Calculated properties

According to r2SCANh, Ag8Al7BO16 (P1) has a V/N of 12.2 Å3/atom.
According to r2SCAN+rVV10, AlTaCl8 (Cmcm) has a V/N of 26.7 Å3/atom.
According to r2SCAN, beta-calcium metaphosphate has a V/N of 12.8 Å3/atom. In the lab, it shows a volume of 12.71 Å³/atom (diffraction).
At the r2SCAN level, SrGaSbO5 (C2/c) shows a V/N of 13.5 Å3/atom.
At the r2SCAN level, Zr4Sn2CN (Pmma) shows a V/N of 17.7 Å3/atom.
At the r2SCAN+rVV10 level, NbRhTe5 (Cmcm) shows a V/N of 27.1 Å3/atom.
At the r2SCAN+U level, Zn2VO4 (Imma) shows a V/N of 10.6 Å3/atom.
At the HSE06 level, orthorhombic strontium stannate (Pnma) shows a V/N of 13.2 Å3/atom. Experimentally, it has a volume of 13.13 Å³/atom (diffraction).
According to r2SCAN, Cu8Ga7RhO16 (P1) has a V/N of 11.8 Å3/atom.
According to r2SCAN, MgPt2Al (P4/mmm) has a V/N of 15.0 Å3/atom.
According to r2SCAN, BaPdZn (P63/mmc) has a V/N of 26.6 Å3/atom.
According to r2SCANh, Ba2TeO5 (P-1) (no spin) has a V/N of 15.7 Å3/atom.